DFT results

Q: What does r2SCAN meta-GGA give for Al1 C1 Ti2 in R-3m, no. 166?
A: The shear modulus μ is 111 GPa and the Young's modulus is 266 GPa.
In experiments on Al1 C1 Ti2 (P63/mmc), the shear modulus is 118.8 GPa (300 K, resonant ultrasound spectroscopy) and the Young's modulus is 277.6 GPa (polycrystal, 298 K, resonant ultrasound spectroscopy).

Task: estimate the r2SCAN meta-GGA result for Al5SiO2N5 in P63mc.
Answer: shear modulus μ 123 GPa and Young's modulus 312 GPa

Task: estimate the r2SCAN meta-GGA result for the (001) Cu11 Pd2 Zn7 surface in P4/mmm, no. 123 (a different cut).
Answer: surface energy γ 1.45 J m-2

Task: estimate the r2SCAN meta-GGA result for ZnGaON in P3m1 (temperature: 300).
Answer: κL,c(300 K) from DFT (r2SCAN) + phonon BTE 61.45 W m⁻¹ K⁻¹